cubic BaAuGa (space group P2_13, No. 198) | r²SCAN | cell volume per atom: 28.2 Å^3/atom
Cd2AsI (space group Pna21) | r2SCAN+rVV10 | cell volume per atom: 33.2 Å^3/atom
tetragonal HfTi4Bi4 (space group I4/m, No. 87) | r²SCAN | cell volume per atom: 24.4 Å^3/atom
hexagonal strontium disilicide (space group P6/mmm, No. 191) | r²SCAN | cell volume per atom: 22.7 Å^3/atom [experiment: SrSi2 (P4332): volume = 23.04 Å³/atom (diffraction)]
trigonal Sc2CoCuSn2 (space group P3m1, No. 156) | GGA-PBEsol | cell volume per atom: 17.9 Å^3/atom
tetragonal HfZnAl2 (space group P4/mmm, No. 123) | r²SCAN | cell volume per atom: 16.3 Å^3/atom
hexagonal ThCd3 (space group P6_3/mmc, No. 194) | r²SCAN | cell volume per atom: 24.9 Å^3/atom
rhombohedral InSbF6 (space group R-3, No. 148) | r2SCAN+rVV10 | cell volume per atom: 15.3 Å^3/atom
K2Pd4P3 (space group I-4m2) | r²SCAN | cell volume per atom: 19.0 Å^3/atom
tetragonal Mn8H5 (space group P-4m2, No. 115) | r²SCAN | cell volume per atom: 9.3 Å^3/atom
Na3In2Sn (space group P21/m) | r²SCAN | cell volume per atom: 26.3 Å^3/atom
monoclinic AgHgSbSe2 (space group P2_1/m, No. 11) | r2SCAN+rVV10 | cell volume per atom: 28.4 Å^3/atom